First-principles data

Compound	Space group	Theory	Result	expt.
cubic AuRb	Pm-3m, cubic	r2SCAN	cell volume per atom 34 Å3/atom	volume = 34.41 Å³/atom (293 K, diffraction)
tetragonal Ga3Pt4TaY2	P-4m2, tetragonal	r2SCAN	electronic density of states at the Fermi level N(E_F) 0.68 per eV per atom	-